Calculated properties

cotunnite (PbCl2) (Pnma), at 4 GPa by r2SCAN => lattice constant a 7.343 Å, lattice constant b 4.435 Å, lattice constant c 8.862 Å, density 6.401 g/cm³, mean distance to the nearest neighbour 2.868 Å, shortest distance from Pb to its first shell of neighbours 2.851 Å; vs expt.: PbCl2 (Pnma): a = 7.608, b = 4.525, c = 9.03 Å (on the paper's own axes); PbCl2 (cotunnite, Pnma) at ambient pressure: density = 5.8 g/cm³
Na$_{2}$PdS$_{2}$ (Cmc2$_{1}$) by r2SCAN => lattice constant a 3.552 Å, lattice constant b 10.33 Å, lattice constant c 10.87 Å, density 3.608 g/cm³, mean distance to the nearest neighbour 2.566 Å